Computed values

Formula, Space group, System, experiment, Method, Result
Ga2B3N3Sb2, "Cm, monoclinic", -, -, DFT (PBE), mean distance from the Sb site to its first shell of neighbours 2.328 Å
TiHfNbN3, "P3m1, trigonal", constrained to the TiTaNbN3 lattice, -, BLYP, calculated band gap 0.00 eV
HfNb3O8, Cmmm, -, -, MACE-MPA-0 (machine-learned potential), volume 12.4 Å³/atom
Nb3V2N5, "R-3m, rhombohedral", at 4 GPa, -, DFT (PBEsol), volume 9.6 Å³/atom
10H-ZnS, P63mc, -, "volume 19.76 Å³/atom (10-layer polytype, diffraction)", DFT (PBE), volume 20.2 Å³/atom
MgCdZnO3, "P3m1, trigonal", biaxially strained by -2% in the (11-20) plane, -, HSE06@PBE, calculated smallest direct gap 2.815 eV
GeSiO4, P21/c, -2.4% biaxial strain in the (010) plane, -, PET-MAD-S 1.6 (machine-learned potential), volume 8.3 Å³/atom
LuNbO4, P-4m2, -, -, HSE06@PBE, calculated smallest direct gap 4.319 eV